DFT results

PBE predicts that orthorhombic WV₃O₈ [Cmmm, #65] has a volume of 10.5 Å³ per atom. WC gives monoclinic Zr₆Al₂CO [C2/m, #12] (biaxial ε∥ = +2.4%, (001) plane) a density of states within about 0.2 eV of the Fermi level of 0.650 states/eV per atom. PBE predicts that rhombohedral InGaAl₂Se₆ [R3, #146] (+2% axial strain in the [112̄0] direction) has a calculated band gap of 0.00 eV. PBE gives tetragonal ordered Hf₀.₇₅Zr₀.₂₅O₂ [I4̄2m, #121] (biaxial ε∥ = +3%, (100) plane) a volume of 12.0 Å³ per atom. LDA predicts that rhombohedral ordered Hf₀.₆Zr₀.₄N [R3̄m, #166] has a density of states within about 0.2 eV of the Fermi level of 0.294 states/eV per atom. SevenNet-0 (machine-learned potential) gives tetragonal TiIrAl₂ [I4/mmm, #139] (remark: doubtful) a shear modulus (Hill average) of 16.39 GPa, a Young's modulus (Hill average) of 47.69 GPa and a Poisson's ratio (Hill average) of 0.455. LDA predicts that zinc-blende SiC (biaxial ε∥ = +2%, (111) plane) has a mean electronic relative permittivity of 7.086, a long-wavelength refractive index (mean over directions) of 2.662 and a birefringence (extraordinary less ordinary index) of -0.036. In the lab, unstrained SiC (3C, F-43m) shows an electronic permittivity of 6.52 (index squared extrapolated to zero photon energy, refractive index extrapolation). In the lab, unstrained SiC (6-layer polytype, P63mc) shows a size of the birefringence of 0.043 (at 589 nm, Thibault's sodium-light value). In the lab, unstrained SiC (cubic, F-43m) shows a refractive index of 2.65 (at 589 nm). PET-OMat-S (machine-learned potential) predicts that Pb2SSe [P3m1] has a formation energy of -0.48 eV per atom. PBE predicts that a nanosheet of HfSn₂Te₃S₂Se (under an in-plane biaxial strain of +0.5%) has a mean distance to the nearest neighbour of 2.687 Å, a height between the outermost atoms of 3.547 Å, a shortest distance from Sn to its first shell of neighbours of 2.601 Å and a longest distance from Sn to its first shell of neighbours of 3.110 Å. GW (G0W0@PBE) predicts that cubic SrTiO₃ has a calculated band gap of 3.20 eV. Experiment gives it a band gap of 3.2 eV (bulk). PBE0 predicts that monoclinic In₃Ga₄AlAs₈ [Pm, #6] (remark: doubtful: the step to a band edge, which was taken from another method's bands, may not hold here) has a calculated smallest direct gap of 1.282 eV. SevenNet-0 (machine-learned potential) gives trigonal Sn₃STe₂ [P3̄m1, #164] (-1% axial strain in the [0001] direction) a lowest optical phonon at the zone centre (negative if imaginary) of -55.90 cm⁻¹. PBE gives trigonal ordered Ge₀.₆₂₅Sn₀.₃₇₅ [P3m1, #156] a lattice constant a of 4.306 Å, a lattice constant c of 14.16 Å, a density of 5.253 g/cm³, a mean distance to the nearest neighbour of 2.582 Å, a shortest distance from Ge to its first shell of neighbours of 2.488 Å and a longest distance from Ge to its first shell of neighbours of 2.697 Å. PBE predicts that tetragonal LuPtBi [P4₂/mmc, #131] (remark: doubtful: it includes the strain energy of another functional's geometry) has an energy relative to the F-43m order of 273.0 meV/atom. LDA gives monoclinic PbCd₃Se₄ [Cm, #8] (+2.4% biaxial strain in (100), no Poisson relaxation) a mean in-plane stress, positive in tension of 2.097 GPa. PBEsol predicts that alpha-PbO2-type MgF₂ has an elastic Debye temperature of 583.8 K. Measurements on MgF2 (tetragonal, P42/mnm) find a Debye temperature of 535 K (single crystal). PET-OMat-S (machine-learned potential) gives orthorhombic MnFePtNi₉ [Amm2, #38] (+1.5% axial strain in the [100] direction) a volume of 11.5 Å³ per atom. r2SCAN predicts that 2H-GaSb (pressure: 2 GPa) has a calculated smallest direct gap of 0.487 eV. Experiment gives GaSb (P63mc) a band gap of 0.84 eV (nanostructure, monochromated valence EELS onset). PBE gives orthorhombic NiCu₂Al [Cmmm, #65] (biaxial ε∥ = +1.5%, (010) plane) a calculated band gap of 0.00 eV. mBJ predicts that tetragonal BaPbHfZrO₆ [I4̄, #82] has a mean electron effective mass of 0.54 electron masses. MACE-MPA-0 (machine-learned potential) predicts that cubic SrSnO₃ [Pm3̄m, #221] (same cell size and shape as BaSnO₃) has a shear modulus (Hill average) of 76.35 GPa, a Young's modulus (Hill average) of 184.7 GPa, an elastic constant C11 of 212.1 GPa, an elastic constant C12 of 53.04 GPa, an elastic constant C44 of 74.31 GPa and a Poisson's ratio (Hill average) of 0.210. PBE predicts that tetragonal Li₂TaNbO₆ [P4/m, #83] has a lowest optical phonon at the zone centre (negative if imaginary) of -218.4 cm⁻¹, a mean electronic relative permittivity of 5.872, a long-wavelength refractive index (mean over directions) of 2.423 and a birefringence (extraordinary less ordinary index) of -0.003. PBE+U predicts that orthorhombic Rb₄MnFe₃F₁₂ [Cmmm, #65] has a formation energy of -2.85 eV per atom. PET-OMat-S (machine-learned potential) predicts that HfMoCN [P3m1] (+3% biaxial strain in the (0001) plane) has a volume of 11.4 Å³ per atom. PBE predicts that MgCdZn2Se4 [Pm] (-0.8% biaxial strain in the (001) plane) has a longest distance from Zn to its first shell of neighbours of 2.537 Å and a strain normal to the (001) plane of 0.759 %. LAK gives perovskite MgGeO3 [Pnma] (+1% biaxial strain in the (001) plane) a hole mass (harmonic mean over directions) of 1.828 m_e. PET-OMat-S (machine-learned potential) gives D022 TaAl₃ (+2% axial strain in the [001] direction) an energy relative to the unstrained cell of 4.459 meV/atom and a uniaxial stress, positive in tension of 4.251 GPa. HSE06 gives trigonal Ti₃SSe₅ [P3m1, #156] a calculated band gap of 0.00 eV. PBEsol predicts that a sheet of InGaS2 (remark: doubtful) has a hole mass (harmonic mean over directions) of 4.030 m_e. WC gives orthorhombic Cu₂CoSnSe₄ [Fmm2, #42] (sheared by +0.75% between the [100] and [010] axes) a density of states within about 0.4 eV of the Fermi level of 0.500 states/eV per atom and a largest spin moment on one atom of 1.747 μB. PBEsol predicts that rhombohedral Al₃Ni₂ [R3̄m, #166] (biaxial ε∥ = +2%, (112̄0) plane) has a density of states within about 0.2 eV of the Fermi level of 0.638 states/eV per atom, an energy relative to the unstrained cell of 6.623 meV/atom and a mean in-plane stress, positive in tension of 3.756 GPa. MACE-MPA-0 (machine-learned potential) gives orthorhombic RhIr₃O₈ [Cmmm, #65] a lowest optical phonon at the zone centre (negative if imaginary) of 122.6 cm⁻¹.